Formula; Space group; Functional; Result; experiment
Y3Mg4Pd4; Immm; DFT (r2SCAN); "elastic constant (C11) 95.1 GPa; elastic constant (C12) 67.2 GPa; elastic constant (C13) 73.8 GPa; elastic constant (C22) 98.6 GPa; elastic constant (C23) 55.6 GPa; elastic constant (C33) 91.6 GPa"; -
C6H5N2Cl; P-1; r2SCAN+rVV10; volume 11 Å³ per atom; volume = 12.61 Å³/atom (123 K, diffraction)
TaNb4V; P-3m1; DFT (r2SCAN); "interband ε2 (0.5 eV) 189; interband ε2 (0.75 eV) 83; interband ε2 (1 eV) 51; interband ε2 (1.25 eV) 32; interband ε2 (1.5 eV) 23; interband ε2 (2 eV) 18"; -
Zr3SnP; Cmcm; DFT (r2SCAN); "mean Bader charge (Zr) 1.25 e; mean Bader charge (Sn) -1.69 e; mean Bader charge (P) -2.06 e"; -
Ca4Al3Sn; Pmm2; DFT (r2SCAN); "plasma frequency 2.93 eV; rms Fermi velocity 4.35 ×10⁵ m/s; resistivity times mean free path 26.9 ×10⁻¹⁶ Ω m²; lowest plasma frequency 1.78 eV; highest plasma frequency 3.77 eV; resistivity times mean free path along best axis 18.6 ×10⁻¹⁶ Ω m²"; -
CaTi2O4; Cmcm; r2SCAN+U; "mean Bader charge (Ca) 1.56 e; mean Bader charge (Ti) 2.02 e; mean Bader charge (O) -1.40 e"; -
ScSnO2; R-3m; DFT (r2SCAN); "elastic constant (C11) 225 GPa; elastic constant (C12) 85.4 GPa; elastic constant (C13) 54.5 GPa; elastic constant (C33) 319 GPa; elastic constant (C44) 32.4 GPa; elastic constant (C14) -3.7 GPa"; -
LiNbO3; Amm2; DFT (r2SCAN); energy of formation -2.7 eV per atom; LiNbO3 (rhombohedral, R3c): formation enthalpy = -1342 kJ/mol (powder, 298 K, oxide melt solution calorimetry with thermochemical cycle)
YScRhPd; F-43m; DFT (r2SCAN); "colour CIELAB (L*) 73; colour CIELAB (a*) 4; colour CIELAB (b*) 14; colour CIELAB (C*) 15"; -
TmPdGe; Imm2; DFT (r2SCAN); states at the Fermi level 0.34 per eV per atom; -
Li3Ca3Bi2Sb; P-62m; r2SCAN+rVV10 shifted to the HSE06 gap; "calculated onset above band gap 0.10 eV; onset of direct absorption at 10 per μm 2.38 eV; direct absorption at 589 nm 2.2 per μm; efficiency of an ideal solar cell 0.5 μm thick by direct absorption 27.4 %"; -
Ba2TiPoO6; Fm-3m; DFT (r2SCAN); distance to the next valence band 1.42 eV; -